{"formula": "Sc2Zr2Fe2SiGe3", "sg": "Cm", "xc": "HSE12s", "computed band gap [eV]": 0.00}
{"formula": "LaZnPS", "sg": "R-3m", "xc": "HSE06", "computed band gap [eV]": 0.95}
{"formula": "Hf6AgSb2", "case": "(10-10) film, about 13 Å thick (on the ordered crystal's own axes), with Zr for the outermost Hf", "xc": "HSE06", "computed band gap [eV]": 0.00}
{"formula": "Cd3Hg2S3Se2", "sg": "C2", "case": "(100) surface, 18.8 Å film", "xc": "r2SCAN", "computed band gap [eV]": 0.85}
{"formula": "BaPdGe3", "sg": "I4mm", "case": "(100) surface, 4.5 Å film", "xc": "HSE06", "computed band gap [eV]": 0.00}
{"formula": "LaAgOSe", "sg": "P4/nmm", "xc": "vdW-DF2", "computed band gap [eV]": 1.05}
{"formula": "Cd2HfTiO6", "sg": "R3", "xc": "DSH", "computed band gap [eV]": 5.40}
{"formula": "4H-PbI2", "case": "atomically thin sheet, N = 4 layers", "xc": "LDA", "computed band gap [eV]": 2.14, "measured": "PbI2 (P63mc): optical gap = 2.58 eV (nanostructure, 3 layers, 3 nm, 4 K, exciton photoluminescence peak wavelength)"}
{"formula": "C40 VSi2", "case": "(11-20) slab, film thickness 7.5 Å", "xc": "PBEsol", "computed band gap [eV]": 0.00, "measured": "bulk VSi2 (P6222): band gap = 0 eV (a metal, no gap)"}
{"formula": "Ag2In2STeSe2", "sg": "C2", "xc": "r2SCAN", "computed band gap [eV]": 0.52}
{"formula": "rock-salt GaP", "sg": "Fm-3m", "case": "(001) surface, 12.7 Å film", "xc": "rSCAN", "computed band gap [eV]": 0.00, "measured": "GaP (F-43m): band gap = 2.25 eV (p-type)"}
{"formula": "TiRh5Zn2", "sg": "I4/mmm", "case": "(1 0 0) slab, film thickness 3.9 Å", "xc": "HSE06", "computed band gap [eV]": 0.00}
{"formula": "Hf3WC4", "sg": "C2/m", "case": "(0 1 0) slab, film thickness 4.8 Å", "xc": "HSE06", "computed band gap [eV]": 0.00}
{"formula": "Mg2LaPt2", "sg": "I4/mmm", "case": "(100) surface, 4.1 Å film", "xc": "r2SCAN", "computed band gap [eV]": 0.00}
{"formula": "Cs2TeCl4Br2", "sg": "I4/mmm", "xc": "HISS", "computed band gap [eV]": 3.34}
{"formula": "CaRhZn2", "sg": "Cmcm", "xc": "HSE06", "computed band gap [eV]": 0.00}